Simulation summary

A15 V3Ge, uniaxially strained by -1% along [001] | rVV10 | computed band gap 0.0 eV; vs measured: unstrained V3Ge (A15, Pm-3n): band gap = 0 eV (a metal, no gap)
SrLiSb in P63/mmc, no. 194 | LDA | computed band gap 0.6 eV
B2 CuPd | LAK | computed band gap 0.0 eV; vs measured: band gap = 0 eV (metallic, no gap)
Ru2La2GeSi in P4mm, no. 99, pressure: 2 GPa | MS-PBEl | computed band gap 0.0 eV
ZnSrBaSeO6 in F-43m, no. 216 | r2SCAN | computed band gap 0.4 eV
RhKF6 in R-3, no. 148, pressure: 20 GPa | LDA | computed band gap 0.0 eV
GaMg7 in Fm-3m, no. 225 | r2SCAN | computed band gap 0.0 eV
cubic calcium difluoride, uniaxially strained by +2% along [110] | HISS | computed band gap 10.5 eV; vs measured: unstrained CaF2 (Fm-3m): band gap = 12.0 eV (approximate value)
BiCa2Br in R-3m, no. 166, uniaxial [0001] strain of +2%, laterally clamped | r²SCAN+SOC | computed band gap 0.6 eV
Nb2Ni in I4/mcm, +2.4% biaxial strain in the (100) plane, other dimensions held | PBEsol | computed band gap 0.0 eV
diarsenic triselenide in C2/m, no. 12 | GW (G0W0@HSE06) | computed band gap 1.2 eV; vs measured: As2Se3 (amorphous): optical gap = 1.76 eV (298 K, Tauc gap)
Cu2BaS2 in I41/amd, no. 141, -3% (001) biaxial strain | WC | computed band gap 1.4 eV; vs measured: unstrained Cu2BaS2 (phase not stated): band gap = 2.3 eV
Co2ZrHfAs2 in P-4m2, no. 115 | BEEF-vdW | computed band gap 1.2 eV
ZnPtHfMg in F-43m, no. 216, +1.5% (001) biaxial strain | HSE06 | computed band gap 0.0 eV
Ba2SSe in R-3m, no. 166 | mBJ | computed band gap 3.1 eV
WNbO4 in P2/m, no. 10 | HSE06 | computed band gap 0.0 eV
Na5H4F in R-3m, no. 166 | HISS | computed band gap 5.4 eV
ZrLaGe in Fmmm, no. 69 | HSE06 | computed band gap 0.0 eV
Ga2NiPtCa in I-4m2, no. 119 | HSEsol | computed band gap 0.0 eV
9R-barium metasilicate, uniaxially strained by -3% along [1-100] | HSE06 | computed band gap 5.5 eV
Ti3Sn in Pm-3n | PBEsol+SOC | computed band gap 0.0 eV
wurtzite InAs in P63mc, +1.6% uniaxial strain along [0001], other dimensions held | PBEsol | computed band gap 0.0 eV; vs measured: InAs (wurtzite, P63mc): band gap = 0.48 eV (nanostructure, 10 K, polarized photocurrent spectroscopy)
Ca2BaI4Br2 in C2, no. 5 | PBEsol | computed band gap 3.9 eV
Y2CN2O2 in P63/mmc, no. 194, uniaxial [0001] strain of +2.25%, laterally clamped | rev-vdW-DF2 | computed band gap 3.8 eV